DFT-PBEsol gives Cs3KAg2P2 in Pm (remark: doubtful) a static relative permittivity of 13.3.
hybrid DFT (HSE06) predicts that PbRuSn in Ima2, #46 has a ΔH_f of 0.02 eV atom⁻¹.
GAM predicts that CCrHfN in Imma, #74 (remark: doubtful: it includes the strain energy of another functional's geometry) has a total energy with respect to the I-4m2-ordered phase of -14.32 meV/atom.
DFT (r2SCAN) gives AuIn₂ in Pnma, #62 ((001) in-plane biaxial strain of -3%) a maximum distance from Au to its first-shell neighbors of 3.386 Å and an out-of-plane strain normal to (001) of 4.822 %.
RPA@r2SCAN gives CuO in C2/m, #12 a ΔH_f of -0.61 eV atom⁻¹. Measurements on CuO (C2/c) find a formation enthalpy of -157 kJ/mol, or -0.814 eV/atom (298 K).
DFT (r2SCAN) gives rutile O₂Ta in P4₂/mnm, #136 ((110) in-plane biaxial strain of -3.6%) an out-of-plane strain normal to (110) of 1.239 %.
DFT (r2SCAN) gives Au₂GaGe₂ in Cmc2₁, #36 a mean density of states in a window of roughly ±0.2 eV centred on E_F of 0.253 states/eV per atom, a G_VRH of 23.63 GPa, a VRH-averaged elastic modulus E of 64.77 GPa, an isotropic Poisson ratio (VRH) of 0.370, a longitudinal sound velocity v_l (polycrystalline) of 3.432 km s⁻¹ and a transverse acoustic velocity v_T in polycrystalline form of 1.558 km s⁻¹.
HSE12s predicts that Fe2Co in P-3m1 (+2.4% biaxial strain in the (0001) plane) has a magnetization M of 2.65 Bohr magnetons per atom.
PET-OMAD-S (machine-learned potential) gives MoNb₂O₈ in Cmm2, #35 ((001) biaxial strain, ε_∥ = +3%, ε_⊥ = 0) a strain energy E_s of 34.66 meV/atom and an average in-plane normal stress (+ tensile, − compressive) of 12.60 GPa.
DFT (r2SCAN) gives C₃Ge₄Si in I-42m, #121 ((100) in-plane biaxial strain of +1.5%) a strain energy E_s of 5.459 meV/atom and an average in-plane normal stress (+ tensile, − compressive) of 4.137 GPa.
PET-OMat-S (machine-learned potential) gives Pd9Ni2Au in P4/mmm (at 3 GPa) a V/N of 14.6 Å³ per atom.
hybrid DFT (HSE06) predicts that palmierite-type Ba3Nb2O8 in R-3m has a V/N of 17.5 Å³ per atom. Experiment gives Ba3Nb2O8 (R-3m) a volume of 17.29 Å³/atom (diffraction).
DFT-PBEsol predicts that Al₄CuNiRh₆ in I4/mmm, #139 ((001) in-plane biaxial strain of +1.2%) has a mean density of states in a window of roughly ±0.4 eV centred on E_F of 0.706 states/eV per atom, a spin polarization near the Fermi level of -22.84 %, a highest spin magnetic moment among all atomic sites of 0.794 μB, a strain energy E_s of 3.391 meV/atom and an average in-plane normal stress (+ tensile, − compressive) of 3.542 GPa.
TASK predicts that Na₂O₄ScTi in P2/m, #10 ((001) biaxial strain, ε_∥ = +2.4%, ε_⊥ = 0) has a magnetization M of 0.12 Bohr magnetons per atom.
MS2 predicts that CaB2Te4 in I4/m has a conduction-band effective mass of 0.47 m_e.
DFT (r2SCAN) predicts that Al₃NiY in Pnma, #62 has a mean density of states in a window of roughly ±0.4 eV centred on E_F of 0.419 states/eV per atom.
DFT (r2SCAN) gives ordered Hf₀.₅Ti₀.₅CoB₃ in C2/m, #12 (pressure: 5 GPa) a maximum distance from Co to its first-shell neighbors of 2.258 Å and a ΔV/V_0 of -1.772 %.
PET-MAD-S 1.6 (machine-learned potential) predicts that CuGa₂SbSe₂ in I-4m2, #119 has a V/N of 24.3 Å³ per atom.
BEEF-vdW predicts that CrRu₃ in Pm-3m, #221 (ε_[001] = +1.6%, uniaxial) has a V/N of 13.5 Å³ per atom.
PET-OMat-S (machine-learned potential) gives Lu3ZrAs4 in Cmmm a G_VRH of 56.62 GPa, a VRH-averaged elastic modulus E of 140.1 GPa, an isotropic Poisson ratio (VRH) of 0.237, a longitudinal sound velocity v_l (polycrystalline) of 4.388 km s⁻¹, a transverse acoustic velocity v_T in polycrystalline form of 2.577 km s⁻¹ and a Debye temperature from elastic wave velocities of 302.2 K.
optB88-vdW gives CaCs₂Cu₂S₄ in C2/m, #12 a mean density of states in a window of roughly ±0.2 eV centred on E_F of 0.795 states/eV per atom.
MACE-MPA-0 (machine-learned potential) gives antifluorite ORb₂ in Fm-3m, #225 (pressure: 1.5 GPa) a V/N of 25.3 Å³ per atom. When ORb2 (Fm-3m) at ambient pressure is measured, the volume is 25.52 Å³/atom (diffraction).
HSE06+D3 predicts that Cl₂Sr₂Te in R-3m, #166 has a V/N of 34.3 Å³ per atom.
SG4 gives Ag₂AlCu₂ in Imm2, #44 (ε_[100] = -1%, uniaxial) a mean density of states in a window of roughly ±0.2 eV centred on E_F of 0.273 states/eV per atom.